DFT results

formula	symmetry	case	experiment	theory	bulk modulus K [GPa]
naquite (FeSi)	-	P = 16 GPa	FeSi (B20, P213) at ambient pressure: bulk modulus 172 GPa (powder, X-ray diffraction in multianvil apparatus)	PET-OMAD-S (machine-learned potential)	297
rock-salt CaO	-	-	bulk modulus 114 GPa	PBEsol	116
Ti2MoCN2	No. 139	-	-	PBEsol	316
rock-salt ScN	-	-	bulk modulus 221 GPa (powder, synchrotron XRD in a diamond anvil cell to 53.9 GPa)	PET-OMat-S (machine-learned potential)	196
AlBAs2	No. 115	-	-	PBEsol	96
rock-salt BaTe	No. 225	-	bulk modulus 30.5 GPa (rock-salt)	PBE	29
MgBeSe2	No. 156	-	-	PBEsol	58
TiRuGe	No. 129	-	-	PBEsol	147
Nb2Si	No. 164	-	-	PBEsol	162
zinc-blende CdSe	F-43m	-	CdSe (P63mc): bulk modulus 55 GPa	PET-OMAD-S (machine-learned potential)	51
Al	Fm-3m	at 12 GPa	Al (fcc, Fm-3m) at ambient pressure: bulk modulus 72.2 GPa (298 K)	PBEsol	133
B1 KH	-	-	bulk modulus 15.6 GPa (powder, high-pressure X-ray diffraction)	PBEsol	15
γ-TiCu	P4/nmm	-	-	PET-OMAD-S (machine-learned potential)	133
ScAlN2	R3m	-	-	PBEsol	166
HfZrCN	P4/mmm	-	-	SevenNet-0 (machine-learned potential)	252
CsSbF6	No. 148	-	-	PBEsol	11